First-principles data

With r2SCAN meta-GGA, we obtain for Ta2Pt9Zn intermetallic (space group P4/mmm) a V/N of 15 A^3/atom.

Calculations on the cesium potassium indium bromide Cs2KInBr6 (space group P2_1/c) with r2SCAN+rVV10 yield a V/N of 37 A^3/atom.

With r2SCAN+rVV10, we obtain for the cesium potassium thallium bromide Cs3KTl2Br6 (space group C2/m) a V/N of 41 A^3/atom.

With r2SCAN meta-GGA, we obtain for the nickel boride Ni3B (space group Cmcm) a V/N of 9 A^3/atom. As measured, Ni3B (Pnma) has a volume of 9.48 Å³/atom (293 K, diffraction).

Calculations on the rubidium yttrium plutonium chloride RbYPuCl6 (space group P-31c) with r2SCAN+U yield a V/N of 35 A^3/atom.

Calculations on La4PtSeS2 (space group P2/m) with r2SCAN+rVV10 yield a V/N of 27 A^3/atom.

With r2SCAN+rVV10, we obtain for La6P2TeSe3 (space group C2/m) a V/N of 29 A^3/atom.

Calculations on the strontium platinum silicide Sr2Pt5Si4 (space group Fmmm) with r2SCAN meta-GGA yield a V/N of 19 A^3/atom.

With r2SCAN meta-GGA, we obtain for hexagonal perovskite BaLa4Ti4O15 a V/N of 12 A^3/atom.

With r2SCAN meta-GGA, we obtain for Ge2Ta2O8(SO4) (space group Cc) a V/N of 16 A^3/atom.

With r2SCAN meta-GGA, we obtain for Ru4Al13 intermetallic (space group C2/m) a V/N of 15 A^3/atom.

Calculations on the strontium copper magnesium oxide SrCuMg30O32 (space group P4/mmm) with r2SCAN+U yield a V/N of 10 A^3/atom.

Calculations on the titanium tantalum gold carbide TiTaAuC (space group R3m) with r2SCAN meta-GGA yield a V/N of 14 A^3/atom.

With r2SCAN meta-GGA, we obtain for the terbium cobalt silicide TbCoSi (space group P4/nmm) a V/N of 18 A^3/atom.

With r2SCAN meta-GGA, we obtain for Ca5Pd2Sb (space group I4/mcm) a V/N of 28 A^3/atom.

With r2SCAN+U, we obtain for the rubidium actinium neptunium oxide Rb3AcNp2O9 (space group P-3m1) a V/N of 17 A^3/atom.

Calculations on CH6BeBr3P (space group Pc) with r2SCAN+rVV10 yield a V/N of 16 A^3/atom.

Calculations on AgTa3O8 (space group P21/c) with r2SCAN meta-GGA yield a V/N of 12 A^3/atom.

Calculations on KSrRhCl6 (space group P-31c) with r2SCAN+rVV10 yield a V/N of 28 A^3/atom.

Calculations on Mg4Pd5Al (space group P4/mmm) with r2SCAN meta-GGA yield a V/N of 15 A^3/atom.

Calculations on In(OH)3 (space group R-3) with r2SCAN meta-GGA yield a V/N of 9 A^3/atom.

With r2SCAN meta-GGA, we obtain for Zr2RhIrGe2 (space group Pmc21) a V/N of 17 A^3/atom.

Calculations on the cesium thallium iron bromide CsTlFeBr4 (space group P2_1/m) with r2SCAN+U+rVV10 yield a V/N of 34 A^3/atom.

With r2SCAN+U+rVV10, we obtain for the thallium chromium tin bromide Tl2CrSnBr6 (space group P-1) a V/N of 32 A^3/atom.